Computed values

We ran mBEEF on Hf$_3$MoSi$_2$ (space group Cmmm) and found that its D(E) averaged from about 0.2 eV below to about 0.2 eV above E$_F$ is 0.653 states/eV per atom.

We ran v2-sregTM on KAgF$_2$ (space group P6$_3$/mmc) and found that its computed minimum direct band gap is 2.074 eV.

We ran PBEsol on MgZnSe2 (space group I-42d) and found that its longitudinal wave velocity of the polycrystalline aggregate is 4.412 km s⁻¹, its transverse sound velocity v$_t$ of the polycrystalline aggregate is 2.176 km s⁻¹ and its Θ$_D$ (elastic) is 251.3 K.

When CaScS$_2$ (space group P4/mmm) is calculated with HSE12s, the D(E) averaged from about 0.2 eV below to about 0.2 eV above E$_F$ is 0.303 states/eV per atom and the average band velocity magnitude at E$_F$ is 7.304 10⁵ m/s.

We ran r2SCAN on AgNiCu$_2$ (space group Pmm2) and found that its V/N is 13 Å3/atom.

When Ca$_2$AuAg (space group P4/mmm) is calculated with PBEsol, the incompressibility is 50 GPa.

When α-molybdenum diboride is calculated with r2SCAN, the computed bandgap is 0.0 eV. Measurements on MoB2 (P6/mmm) find a band gap of 0 eV (hexagonal, metallic, no gap).

We ran AM05 on La$_3$Si$_2$N$_3$O$_4$ (space group I-4m2) and found that its computed bandgap is 0.9 eV.

When W$_2$SnS$_3$Se$_3$ (space group Cm) is calculated with r²SCAN+D3(BJ), the density is 7.200 g/cm^3, the ⟨d$_{NN}$⟩ is 2.492 Å, the lattice constant a is 17.96 Å, the lattice constant b is 3.349 Å, the lattice constant c is 6.626 Å and the ∠(a, c) of the conventional cell is 108.5 deg.

When Mn2CoAl (space group F-43m) (-1.5% biaxial strain in the (110) plane) is calculated with HSE06, the elastic strain energy is 5.619 meV per atom and the average of the two in-plane principal stresses (tension taken as positive) is -4.657 GPa.

We ran DD-r²SCANH on GaPbIO$_6$ (space group P312) (biaxial ε$_∥$ = -0.5%, (0001) plane) and found that its computed bandgap is 4.1 eV.

When SnGeBi$_2$Te$_5$ (space group R3m) (ε_[1-100] = +1.6%, uniaxial) is calculated with r²SCAN0, the computed minimum direct band gap is 0.910 eV.

We ran LDA on CuScSe$_2$ (space group I-42d) and found that its enthalpy of formation is -0.9 eV atom⁻¹.

We ran HSE06+D3(BJ) on In3GaSe4 (space group R3m) (+1.6% uniaxial strain along [11-20], other dimensions held) and found that its computed bandgap is 1.0 eV.

We ran LDA on CoCuAl$_4$ (space group R-3m) (with the lattice vectors of PtCuAl$_4$) and found that its D(E) averaged from about 0.2 eV below to about 0.2 eV above E$_F$ is 0.503 states/eV per atom.

We ran r²SCAN+rVV10 on CdMg$_4$S$_2$Te$_3$ (space group Cm) and found that its electron effective mass is 0.22 m₀.

We ran PBEsol on HgCd$_3$STe$_3$ (space group Amm2) and found that its V/N is 32 Å3/atom.

When Zn$_2$N (space group Pnnm) is calculated with LDA, the enthalpy of formation is 0.0 eV atom⁻¹.

When TiAlCo$_4$ (space group F-43m) is calculated with r2SCAN (remark: doubtful), the density is 7.032 g/cm^3, the ⟨d$_{NN}$⟩ is 2.482 Å, the lattice constant a is 6.644 Å and the ⟨d$_{NN}$⟩ (Al site, 16-fold coordination) is 2.786 Å.

We ran SevenNet-0 (machine-learned potential) on ZrTiP₂O (space group C2/m, monoclinic) and found that its min. optical phonon freq. at Γ (imag. as negative) is 48.22 1/cm.

When Lu$_2$NiZn (space group Fm-3m) is calculated with PET-OMat-S (machine-learned potential) (remark: without LO-TO splitting), the ω$_{max}$(Γ) is 148 1/cm.

When YTiIrZn (space group F-43m) (with the lattice vectors of YScIrZn) is calculated with LAK, the D(E) averaged from about 0.2 eV below to about 0.2 eV above E$_F$ is 0.609 states/eV per atom and the average band velocity magnitude at E$_F$ is 2.777 10⁵ m/s.

When Al2Te4Se (space group I4/m) is calculated with r²SCANh (remark: doubtful: it includes the strain energy of another functional's geometry), the energy of mixing ΔE$_{mix}$ (reference states: Al$_2$Se$_5$ and Al$_2$Te$_5$, both in space group I4/m) is 103.7 meV per atom.

When rhombohedral LaAlO3 (space group R-3c) (-3% biaxial strain in the (0001) plane) is calculated with PBEsol+D3(BJ), the V/N is 10 Å3/atom. Experimentally, unstrained LaAlO3 (R-3c) has a volume of 11.05 Å³/atom (diffraction).

When BiSb$_3$ (space group R-3m) is calculated with optB88-vdW, the V/N is 35 Å3/atom.

We ran r2SCAN on Y$_2$PdNiAl$_4$ (space group Amm2) and found that its D(E) averaged from about 0.2 eV below to about 0.2 eV above E$_F$ is 0.400 states/eV per atom.

We ran TM on HgGa2Se4 (space group P-42m) and found that its V/N is 26 Å3/atom.

When CuAgAl$_2$S$_2$Se$_2$ (space group P1) is calculated with PBEsol (remark: doubtful), the relative permittivity ε$_r$ (electronic contribution, averaged over directions) is 7.270 and the n$_∞$ (orientational average) is 2.696.

We ran r2SCAN on YRuGa5 (space group P4/mmm) and found that its D(E) averaged from about 0.2 eV below to about 0.2 eV above E$_F$ is 0.312 states/eV per atom.

We ran PBEsol on K$_3$In$_2$Cl$_5$ (space group I4/mmm) and found that its C$_{13}$ is 8.04 GPa, its C$_{33}$ is 45.66 GPa, its C$_{44}$ is 4.55 GPa, its ν$_H$ is 0.321, its longitudinal wave velocity of the polycrystalline aggregate is 3.323 km s⁻¹ and its transverse sound velocity v$_t$ of the polycrystalline aggregate is 1.708 km s⁻¹.

When SrLaGa4 (space group I-4m2) is calculated with PBEsol, the C$_{33}$ is 139.4 GPa, the C$_{44}$ is 46.38 GPa, the polarization-averaged intraband plasma energy is 3.435 eV, the intraband plasma energy for polarisation parallel to the basal plane is 3.571 eV, the bare c-axis plasma frequency ω$_p$,c is 3.144 eV and the orientation-averaged ρλ product is 16.91 10⁻¹⁶ Ω m².

We ran r2SCAN on Cu$_2$AlS$_3$ (space group Cm) and found that its V/N is 18 Å3/atom.